{"formula": "N2NaNb", "sg": "#146", "xc": "r²SCAN", "bulk modulus B [GPa]": 47}
{"formula": "Ti5Au4C4", "sg": "R-3m", "xc": "r²SCAN", "average volume per atom [Å³/atom]": 13.1}
{"formula": "GaSe4Te4V4", "sg": "#216", "xc": "r2SCAN+rVV10", "G [GPa]": 34, "Young's modulus E [GPa]": 86}
{"formula": "Mn7Co16OsSi8", "sg": "Fm-3m", "xc": "r²SCAN", "average volume per atom [Å³/atom]": 11.1}
{"formula": "IrK4LiSn9", "sg": "#107", "xc": "r2SCAN+rVV10", "average volume per atom [Å³/atom]": 34.8}
{"formula": "ordered CuGa0.5Al0.5Te2", "sg": "#82", "xc": "DD-RSH-CAM with spin-orbit coupling", "calculated E_g^dir − E_g (DD-RSH-CAM) [eV]": 0.13}
{"formula": "Ba4Sb2Te", "sg": "#55", "case": "(130) surface", "xc": "r2SCAN+rVV10", "surface energy [J m⁻²]": 0.50}
{"formula": "K2S6Sc6Se3", "sg": "#162", "xc": "r²SCAN", "average volume per atom [Å³/atom]": 23.4}
{"formula": "AgBi2O10TaTe2", "sg": "#2", "case": "(1-10) surface", "xc": "r²SCAN", "remark": "perhaps lowered by a distortion", "surface energy [J m⁻²]": 0.38}
{"formula": "Th3MnSi5", "sg": "P-62m", "case": "neutral Mn vacancy", "xc": "r²SCAN", "net magnetic moment of the vacancy supercell relative to the pristine supercell [μB]": 3.92}
{"formula": "Se16Ti2V9", "sg": "#2", "xc": "PBEsol", "bulk modulus B [GPa]": 75}
{"formula": "Rb2GdLuO4", "sg": "P2/m", "case": "(111) surface", "xc": "r2SCAN+rVV10", "surface energy [J m⁻²]": 0.72}
{"formula": "FHMgO11Si4V2", "sg": "#2", "xc": "r2SCAN+U", "G [GPa]": 26, "Young's modulus E [GPa]": 68}
{"formula": "ruthenium dioxide (RuO2)", "sg": "#87", "xc": "r²SCAN", "average volume per atom [Å³/atom]": 13.2, "expt.": "RuO2 (P42/mnm): volume = 10.45 Å³/atom (diffraction)"}
{"formula": "RuSn14Te13", "sg": "#148", "xc": "PBEsol", "bulk modulus B [GPa]": 49}
{"formula": "B4ScW2", "sg": "#71", "case": "(112) surface", "xc": "r²SCAN", "surface energy [J m⁻²]": 2.62}
{"formula": "F6GeTi", "sg": "#1", "case": "(110) surface", "xc": "r²SCAN", "surface energy [J m⁻²]": 0.24}
{"formula": "Y2Al25N27", "sg": "I-4m2", "xc": "r²SCAN", "formation enthalpy [eV/atom]": -1.56}
{"formula": "In2NNi4", "sg": "#141", "xc": "r²SCAN", "average volume per atom [Å³/atom]": 12.5}
{"formula": "Ba4Nb3O12", "sg": "#186", "xc": "r²SCAN", "remark": "the magnetic order is undecided", "max. atomic moment [μB]": 0.11, "magnetisation μ_0M [T]": 0.04, "spin polarization ratio at the Fermi energy (absolute value) [%]": 96}
{"formula": "BrH5K9Sb3", "sg": "#1", "xc": "HSE06", "calculated band gap [eV]": 2.63}
{"formula": "HgO5Te2", "sg": "#60", "xc": "r²SCAN", "average volume per atom [Å³/atom]": 17.5}
{"formula": "AsBe2I", "sg": "#122", "case": "Be-site Li", "xc": "r2SCAN, against HSE06's band edges", "acceptor charge transition level referenced to the VBM [eV]": 0.85, "ionization energy of the deepest defect level, measured from the nearer band edge [eV]": 0.85, "defect emission peak energy [eV]": 1.29, "classical energy barrier to non-radiative capture at the defect [eV]": 1.05}
{"formula": "C5Ti2V4", "sg": "#12", "xc": "r²SCAN", "average volume per atom [Å³/atom]": 10.1}